Computed values

Q: What does HSE06+BSE give for F6PbRb2Zn (space group Fm-3m)?
A: The electron–hole binding energy of the lowest direct excitonic state is 1.154 eV, the lowest bright exciton energy is 5.194 eV and the refractive index at λ = 589 nm from the Bethe–Salpeter equation is 1.704.

Q: What does hybrid DFT (HSE06) give for Al2GaN3 (space group Immm) (pressurized to 4 GPa)?
A: The theoretical band-gap energy is 4.25 eV.
When Al2GaN3 (alloy, P63mc) is measured, the band gap is 4.87 eV (film, optical transmittance and reflectance).

Task: estimate the PET-OMat-S (machine-learned potential) result for Cu2GaInMgS5 (space group Cm).
Answer: arithmetic mean of the Voigt and Reuss shear moduli 26.26 GPa, VRH-averaged elastic modulus E 69.46 GPa, highest Γ-point phonon frequency of the simulation cell 376.3 cm⁻¹, alloy formation enthalpy from the Cm parent compounds MgCu2In2S5 and MgCu2Ga2S5 3.544 meV/atom, VRH Poisson's ratio 0.323 and vL (polycrystal) 5.042 km/s

Task: estimate the r2SCAN+D3(BJ) result for HfSeTe (space group C2/m) (pressurized to 6 GPa).
Answer: lowest zone-center optical phonon frequency (negative if imaginary) 66.26 cm⁻¹

Q: What does HSE06+D3(BJ) give for BiInSb2Se6 (space group Cm)?
A: The theoretical min. direct gap is 1.159 eV.

Task: estimate the optPBE-vdW result for rock salt magnesium monoxide (uniaxial strain ε = +2% along [001]).
Answer: theoretical band-gap energy 4.59 eV
Experiment gives unstrained MgO (Fm-3m) a band gap of 7.7 eV (direct, optical).

Task: estimate the r2SCAN+SOC result for L21 Co2FeGe (uniaxial strain ε = -1.2% along [110]).
Answer: average DOS within approximately ±0.2 eV of the Fermi level 0.158 states/eV per atom, largest atomic spin magnetic moment 3.104 μ_B and largest single-atom μ_orb (magnitude) 0.041 μ_B

Task: estimate the r2SCAN+D3(BJ) result for Ba2O5SiSr (space group I4/mcm).
Answer: one-third of the trace of the high-frequency dielectric tensor 3.482, directionally averaged long-wavelength refractive index 1.866 and optical birefringence (extraordinary minus ordinary) -0.031

Q: What does DFT (r2SCAN) give for epsilon-titanium(II) oxide (-0.8% (10-10) biaxial strain)?
A: The average DOS within approximately ±0.2 eV of the Fermi level is 0.107 states/eV per atom, the strain energy is 1.985 meV/atom and the half-trace of the in-plane stress tensor (compression negative) is -3.832 GPa.

Task: estimate the DFT (PBEsol) result for VPbO2 (space group R-3m) (+2% uniaxial strain along [11-20]).
Answer: average DOS within approximately ±0.2 eV of the Fermi level 0.865 states/eV per atom, average electron speed at the Fermi level 2.365 10⁵ m/s, spin polarization near the Fermi level 88.75 %, largest atomic spin magnetic moment 1.471 μ_B, strain energy -0.762 meV/atom and uniaxial stress σ (positive in tension) 1.000 GPa

Q: What does r2SCAN+D3(BJ) give for digallium pentatelluride (space group Cmc21)?
A: The highest Γ-point phonon frequency of the simulation cell is 251.0 cm⁻¹.

Task: estimate the hybrid DFT (HSE06) result for ordered Sn0.5Si0.125Ge0.375 (space group R3m).
Answer: average DOS within approximately ±0.2 eV of the Fermi level 0.049 states/eV per atom

Task: estimate the HSE03 result for Hf2CdC (space group R3m).
Answer: average volume per atom 17.8 Å³/atom

Q: What does PET-OMat-S (machine-learned potential) give for Pd2AuAl3 (space group P4/mmm)?
A: The average volume per atom is 15.2 Å³/atom.

Task: estimate the DFT (PBEsol) result for RbLiHgTe2 (space group I-4m2).
Answer: average volume per atom 31.1 Å³/atom

Q: What does B3LYP give for wurtzite gallium mononitride (space group P63mc) (uniaxial strain ε = -2.4% along [1-100])?
A: The theoretical band-gap energy is 3.52 eV.
In the lab, unstrained GaN (2H, P63mc) shows a band gap of 3.39 eV (direct).